First-principles data

compound & symmetry & measured & method & remark & atomic volume [Å³ per atom] \\
\hline
Ag2ZnSiO4 & Pc & volume = 12.98 Å³/atom (diffraction) & PBEsol & - & 12.8 \\
TaWB & P4/mbm & - & PBEsol & - & 12.7 \\
Nb2WSi2 & P4/mbm & - & PBEsol & - & 15.1 \\
Ta7NbPb & Imm2 & - & r2SCAN & - & 18.7 \\
Ba3ScO & Pm-3m & - & LDA & - & 31.8 \\
SrCaIrPtSn4 & Amm2 & - & HSE06 & - & 23.5 \\
TaRhGe & Pnma & - & PET-MAD-S 1.6 (machine-learned potential) & - & 15.2 \\
La3Ag2Ga4 & C2/m & - & r2SCAN & - & 23.7 \\
La3Ni7Cu2 & C2/m & - & PBEsol & doubtful: it relaxed to a cell whose proportions differ from the given one's by over 8% & 14.9 \\
PtAu3 & R-3m & - & EAM (force field) & - & 17.6 \\
Ca3Ag3As2P & P-62m & - & LDA & - & 19.5 \\
YBiO3 & R-3 & - & r2SCAN & - & 15.5 \\
Zn2Sn2GeO8 & C2/m & - & PBEsol & - & 13.1 \\
Sn6Te4S5 & P1 & - & r²SCAN+rVV10 & - & 27.3 \\
KNbO3 & Amm2 & volume = 12.94 Å³/atom (diffraction) & r2SCAN & - & 13.0 \\
In3GaS4 & Cm & - & MACE-MPA-0+D3(BJ) (machine-learned potential) & - & 25.9 \\